DFT results

rhombohedral La₂SbTe (space group #160) by PBEsol (remark: without LO-TO splitting) → highest optical phonon frequency at Γ 152 1/cm
trigonal Ru₃Rh₂Pt (space group #156) by MS2 → volume per atom 13.8 Å3/atom
Na2HgSiS4 (space group I-42m) by HSE06 → calculated band gap Eg 2.31 eV
2H-NbS₂ (space group #194), +6.75% shear strain between [1-100] and [0001] by r²SCAN+D3(BJ) → min. optical phonon freq. at Γ (imag. as negative) 21.88 1/cm
rhombohedral AlCl₃ (space group #167) by PBEsol → volume per atom 20.0 Å3/atom; vs measured: AlCl3 (C2/m): volume = 22.09 Å³/atom (diffraction)
rhombohedral Rb₂K₂CdSb₂ (space group #166) by PBEsol (remark: without LO-TO splitting) → highest optical phonon frequency at Γ 216 1/cm
orthorhombic Mg₄YSc₃Ir₂ (space group #38), -2.25% biaxial strain in the (010) plane, other dimensions held by PBEsol (remark: without LO-TO splitting) → highest optical phonon frequency at Γ 283 1/cm
trigonal Mg₅ZnS₂Te₄ (space group #156), +1.2% biaxial strain in the (0001) plane by PBEsol (remark: without LO-TO splitting) → highest optical phonon frequency at Γ 364 1/cm
MgTaIr2 (space group Pmmm) by vdW-DF-C09 → ΔHf -0.55 eV per atom
trigonal AlB₂P₂Sb (space group #156) by HISS → calculated smallest direct gap 1.826 eV, directionally averaged hole effective mass (harmonic mean) 0.285 mₑ, Hill shear modulus 88.91 GPa, Hill-averaged Young's modulus 213.3 GPa, C11 238.6 GPa, C12 53.44 GPa
monoclinic RbLiCdO₂ (space group #12), +3% biaxial strain in the (001) plane, other dimensions held by r²SCAN (remark: without LO-TO splitting) → highest optical phonon frequency at Γ 479 1/cm
orthorhombic Hf₂TaMo₃ (space group #35) by r²SCAN+SOC → electronic density of states near the Fermi level (within about 0.2 eV) 1.004 states/eV per atom
PdInSb (space group P4/nmm) by AM05 → electronic density of states near the Fermi level (within about 0.2 eV) 0.420 states/eV per atom
cubic MgZnIn₄O₈ (space group #216), -1.5% uniaxial strain along [111] by PBEsol → E_strain 1.634 meV atom⁻¹, applied uniaxial stress (σ > 0 for tension) -2.710 GPa
TeSe3O (space group P1), -1% biaxial strain in the (010) plane by MACE-MPA-0 (machine-learned potential) → min. optical phonon freq. at Γ (imag. as negative) 26.11 1/cm
trigonal ScAl₅N₆ (space group #156), +1.5% biaxial strain in the (0001) plane by r²SCAN → volume per atom 11.2 Å3/atom
tetragonal Ga₂AlPSb₂ (space group #119) by r²SCAN → min. optical phonon freq. at Γ (imag. as negative) -64.24 1/cm
tetragonal MnBeZn₂O₄ (space group #121), -1.6% uniaxial strain along [110] by r²SCAN+rVV10 → volume per atom 10.4 Å3/atom
tetragonal BaPbF₄ (space group #123) by PBEsol → incompressibility 69 GPa
orthorhombic NiAu₅Pd₂ (space group #21) by PET-OMat-S (machine-learned potential) → Hill shear modulus 31.15 GPa, Hill-averaged Young's modulus 87.39 GPa, maximum zone-centre vibrational frequency of the computational cell 184.9 1/cm, excess enthalpy over a mechanical mixture of I4/mmm Ni₃Pd and I4/mmm Au₃Pd 41.64 meV atom⁻¹, Poisson's ratio (Hill) 0.403, polycrystalline longitudinal elastic wave velocity vl 3.465 km s⁻¹
Y2ScInO (space group P4/mmm) by MACE-MPA-0 (machine-learned potential) → C44 70.03 GPa, Poisson's ratio (Hill) 0.228, polycrystalline longitudinal elastic wave velocity vl 5.099 km s⁻¹, vt (polycrystal) 3.026 km s⁻¹, Debye temperature derived from elastic moduli 361.6 K
tetragonal Cs₂CdZrO₄ (space group #82) by r²SCAN → static k value 11.9
tetragonal Ta₈In (space group #139) by PET-OMat-S (machine-learned potential) → volume per atom 18.7 Å3/atom
rhombohedral MgAl₂SnO₆ (space group #146), +0.5% biaxial strain in the (0001) plane by r²SCAN (remark: without LO-TO splitting) → highest optical phonon frequency at Γ 705 1/cm